* TiPdGe [#189], +1% strain along [11$\bar{2}$0], no Poisson relaxation: PET-OMat-S (machine-learned potential) (remark: without LO-TO splitting) highest phonon wavenumber at q = 0 (without LO–TO splitting) 240 cm⁻¹
* hcp Al [#194]: EAM (force field) (remark: without LO-TO splitting) highest phonon wavenumber at q = 0 (without LO–TO splitting) 290 cm⁻¹
* tetragonal zircon BiVO$_4$ [#141], (001) in-plane biaxial strain of +1.6%: r2SCAN meta-GGA (remark: without LO-TO splitting) highest phonon wavenumber at q = 0 (without LO–TO splitting) 864 cm⁻¹ [lab value: unstrained BiVO4 (I41/amd): highest zone-centre phonon 858 cm⁻¹ (Raman)]
* Ti$_2$As [#139]: HISS (remark: without LO-TO splitting) highest phonon wavenumber at q = 0 (without LO–TO splitting) 411 cm⁻¹
* Na2HfSO6 [R-3]: DFT (PBEsol) (remark: without LO-TO splitting) highest phonon wavenumber at q = 0 (without LO–TO splitting) 906 cm⁻¹
* MnFeB$_2$ [#38], (001) in-plane biaxial strain of +3%: r2SCAN meta-GGA (remark: without LO-TO splitting) highest phonon wavenumber at q = 0 (without LO–TO splitting) 727 cm⁻¹
* Mg$_2$RuGa$_3$ [#166], (0001)-plane biaxial strain: -3%, cell clamped out of plane: SevenNet-l3i5 (machine-learned potential) (remark: without LO-TO splitting) highest phonon wavenumber at q = 0 (without LO–TO splitting) 341 cm⁻¹
* LiSi$_2$Sb$_3$ [#44]: DFT (PBEsol) (remark: without LO-TO splitting) highest phonon wavenumber at q = 0 (without LO–TO splitting) 384 cm⁻¹